Hf$_2$V$_2$GeSi (No. 99) by GGA-PBEsol → volume 16 Å³ per atom
Ba2Zr2Ti3O12 (R-3) by SevenNet-l3i5+D3(BJ) (machine-learned potential) → volume 13 Å³ per atom
Pb2SbVO6 (Pmm2), +0.5% uniaxial strain along [010] by GGA-PBEsol → volume 13 Å³ per atom
CaCH$_2$O$_3$Cl (No. 12) by GGA-PBEsol → volume 12 Å³ per atom; vs expt.: volume = 11.88 Å³/atom (diffraction)
MnFe$_2$ (No. 69), -0.8% biaxial strain parallel to (010) by MEAM (force field) → volume 12 Å³ per atom
Ca3Ag3AsP2 (P-62m), P-62m order with 67% unlike pairs by r²SCAN → volume 20 Å³ per atom
FeCoNi (P2/m), +0.8% uniaxial strain along [001] by MACE-MPA-0 (machine-learned potential) → volume 11 Å³ per atom
HfZr$_2$Nb$_2$O$_{10}$ (No. 166), +2% biaxial strain parallel to (0001) by GGA-PBE → volume 11 Å³ per atom
rutile stannic oxide (No. 136), external pressure of 4 GPa by rigid-ion Morse (force field) → volume 12 Å³ per atom; vs expt.: SnO2 (P42/mnm) at ambient pressure: volume = 11.92 Å³/atom (diffraction)
ordered In$_{0.5}$Ga$_{0.5}$P (No. 31), -2.25% biaxial strain parallel to (001) by MACE-MPA-0 (machine-learned potential) → volume 23 Å³ per atom
CoCuSi$_4$ (No. 166), external pressure of 2 GPa by GGA-PBEsol → volume 13 Å³ per atom
Ag$_3$Cu$_9$Sn$_4$ (No. 6) by RPBE → volume 17 Å³ per atom
Sr$_2$NbTiO$_6$ (No. 123), -3% biaxial strain parallel to (110) by GGA-PBEsol → volume 12 Å³ per atom
wurtzite GaP (P63mc) by r²SCAN → volume 20 Å³ per atom; vs expt.: GaP (F-43m): volume = 20.24 Å³/atom (diffraction)
A7 antimony by GGA-PBEsol → volume 30 Å³ per atom; vs expt.: volume = 30.21 Å³/atom (299 K, diffraction)
PtCu$_2$ (No. 164), +1.5% biaxial strain parallel to (0001) by revPBE → volume 14 Å³ per atom
Sn$_2$Ge$_2$Se$_3$Te (No. 123), external pressure of 1 GPa by WC → volume 25 Å³ per atom
Sc$_5$In$_2$N$_7$ (No. 139) by MACE-MPA-0 (machine-learned potential) → volume 12 Å³ per atom
Se (Pm-3m), +2.4% biaxial strain in the (001) plane by r2SCAN+D3(BJ) → volume 23 Å³ per atom; vs expt.: unstrained Se (P21/c): volume = 29.25 Å³/atom (150 K, diffraction)
D023 hafnium trialuminide (No. 139), +1% biaxial strain parallel to (110) by GGA-PBE → volume 17 Å³ per atom
ordered Si$_{0.5}$Ge$_{0.5}$ (No. 187), -1% uniaxial strain parallel to [11$\bar{2}$0] by PET-OMat-S (machine-learned potential) → volume 22 Å³ per atom
InGaAlN$_3$ (No. 8), +1% uniaxial strain parallel to [100] by GGA-PBE → volume 13 Å³ per atom
W$_2$MoGeSi$_5$ (No. 8) by MACE-MPA-0 (machine-learned potential) → volume 14 Å³ per atom
CuAsF$_4$ (No. 65), external pressure of 8 GPa by GGA-PBEsol → volume 12 Å³ per atom
IrAgCd$_4$Al$_2$ (No. 160), external pressure of 5 GPa by GGA-PBE → volume 19 Å³ per atom
rock-salt titanium monocarbide, -1% uniaxial strain parallel to [001] by GGA-PBE → volume 10 Å³ per atom; vs expt.: unstrained TiC (Fm-3m): volume = 10.13 Å³/atom (diffraction)
SnSiO4 (R-3m), at 2 GPa by SevenNet-0 (machine-learned potential) → volume 22 Å³ per atom
Li$_4$Mg (No. 12), +1.5% biaxial strain parallel to (001) by MACE-MPA-0 (machine-learned potential) → volume 21 Å³ per atom
Ba$_2$SnPbO$_6$ (No. 225), -0.8% biaxial strain parallel to (110) by CHGNet 0.3.0 (machine-learned potential) → volume 16 Å³ per atom
Li$_2$CuCl$_3$ (No. 164), external pressure of 3 GPa by PET-OMAD-S+D3(BJ) (machine-learned potential) → volume 14 Å³ per atom
wurtzite cadmium selenide (No. 186), starting prototype: wurtzite by Stillinger-Weber (force field) → volume 28 Å³ per atom; vs expt.: volume = 28.05 Å³/atom (diffraction)
Zr2HfNb2N5 (R3m) by WC → volume 11 Å³ per atom